Calculations on Ni2InAl [P4/mmm] with DFT (LDA) yield an average volume per atom of 13.1 Å3/atom.
Calculations on CoFe6Pt [P4/mmm] with DFT-PBEsol yield an average volume per atom of 11.8 Å3/atom.
Calculations on CaF2 [Fm-3m] (-1% biaxial strain in the (001) plane) with PET-OMat-S (machine-learned potential) yield an average volume per atom of 13.8 Å3/atom. Experimentally, unstrained CaF2 (Fm-3m) has a volume of 13.59 Å³/atom (diffraction).
With DFT-PBE, we obtain for Mo4TaTi [Amm2] an average volume per atom of 16.2 Å3/atom.
With MACE-MPA-0 (machine-learned potential), we obtain for PdRuSi [P-62m] an average volume per atom of 14.0 Å3/atom.
Calculations on Y2GaAlN4 [P3m1] (at 3 GPa) with DFT-PBE yield an average volume per atom of 14.5 Å3/atom.
With MACE-MPA-0 (machine-learned potential), we obtain for Cr4MoN5 [R-3m] an average volume per atom of 9.1 Å3/atom.
With DFT-PBEsol, we obtain for ordered Sc0.875Al0.125N [C2/m] (-2.4% [100] uniaxial strain) an average volume per atom of 10.7 Å3/atom.